compound  space group  system  theory  remark  result  experiment
AgCu5  P-3m1  -  rev-vdW-DF2  -  mean density of states in a window of roughly ±0.2 eV centred on E_F 0.292 states/eV per atom  -
MoB  I41/amd  -  PET-OMat-S (machine-learned potential)  -  mean atomic volume 10 A^3/atom  volume = 10.23 Å³/atom (diffraction)
digallium pentatelluride  I4/m  +1% uniaxial strain along [100]  evGW0@r2SCAN  -  calculated minimum vertical band gap 1.925 eV  Ga2Te5 (I4/m): smallest direct gap = 1.36 eV (film, optical absorption corrected for scattering)
Nb3Ru  Pm-3n  -  MS2  -  ΔH_f -0.2 eV per atom  -
HfZr6In  Amm2  -1.6% uniaxial strain along [001]  hybrid DFT (HSE06)  -  mean atomic volume 23 A^3/atom  -
In2Fe2STe3  P3m1  -  vdW-DF-cx  doubtful: it includes the strain energy of another functional's geometry  ΔH_f 0.1 eV per atom  -
NaLiZnSe2  P3m1  -  DFT (PBEsol)  without LO-TO splitting  highest phonon wavenumber at q = 0 (without LO–TO splitting) 386 cm^-1  -
Pd4Zn5  I4/mmm  -  PET-OMat-S (machine-learned potential)  -  elastic stiffness c44 49.48 GPa; isotropic Poisson ratio (VRH) 0.397; longitudinal acoustic velocity (polycrystalline average) 4.011 km s⁻¹; transverse wave speed c_T in a polycrystalline solid 1.661 km s⁻¹; Debye temperature Θ_D from the average sound velocity 228.0 K  -
NaLaNb2O6  P4/mmm  -  MACE-MPA-0 (machine-learned potential)  -  mean atomic volume 13 A^3/atom  -
Cs2Rb2AgAuP2  C2  +1.2% shear strain between [010] and [100]  hybrid DFT (HSE06)  -  electron effective mass m* 0.46 m0  -
Pb4Sn3S7  Imm2  -1.5% uniaxial strain along [100]  DFT (PBEsol)  -  mean atomic volume 25 A^3/atom  -
Mo3S2Se4  Cm  +2.25% biaxial strain in the (001) plane, other dimensions held  PET-OMat-S+D3(BJ) (machine-learned potential)  -  energy relative to the unstrained structure 7.679 meV/atom; average in-plane normal stress (+ tensile, − compressive) 2.684 GPa  -
Ti3ZrS3Se5  Cm  at 8 GPa  DFT (r2SCAN)  doubtful: the average over energy may be far from the value at the Fermi level itself, and can even change the other way  mean density of states in a window of roughly ±0.4 eV centred on E_F 0.241 states/eV per atom  -
zinc-blende BeSe  F-43m  -  DFT (PBEsol)  -  incompressibility 80 GPa  bulk modulus = 92.2 GPa
BaMn2F6  P-31m  -  PBEsol+DMFT  -  calculated energy band gap 6.5 eV  -
RaFe2Bi2  I4/mmm  on the lattice of RaMn2Bi2  DFT (PBEsol)  doubtful  magnetocrystalline anisotropy energy (positive for an easy axis) 0.294 meV/atom; K_MCA (> 0 for an easy axis) 1.653 MJ/m³  -
TiNb2MoS8  Imm2  -  r2SCAN+D3(BJ)  -  mean density of states in a window of roughly ±0.4 eV centred on E_F 0.613 states/eV per atom  -
Ni5Si  P-62m  -  PBEsol+SOC  -  mean density of states in a window of roughly ±0.2 eV centred on E_F 1.227 states/eV per atom  -
TaW3S4Se4  Imm2  -  MS0  -  mean density of states in a window of roughly ±0.4 eV centred on E_F 0.275 states/eV per atom  -
Nb4ZrSTe9  Cm  -  rVV10  -  ΔH_f -0.5 eV per atom  -
antiperovskite Ti3AlN  -  +2.4% uniaxial strain along [001]  r2SCAN-L  -  energy relative to the unstrained structure -0.141 meV/atom; σ (uniaxial, tension positive) 0.746 GPa  -
C28H15N5  P-1  at 1 GPa  HSE06+D3(BJ)  -  mean atomic volume 10 A^3/atom  C28H15N5 (P-1) at ambient pressure: volume = 10.91 Å³/atom (293 K, diffraction)
Cu6BiSn  P-6m2  -  hybrid DFT (HSE06)  -  incompressibility 94 GPa  -
CrV2Te4  Cm  -  DFT (PBEsol)  -  calculated energy band gap 0.0 eV  -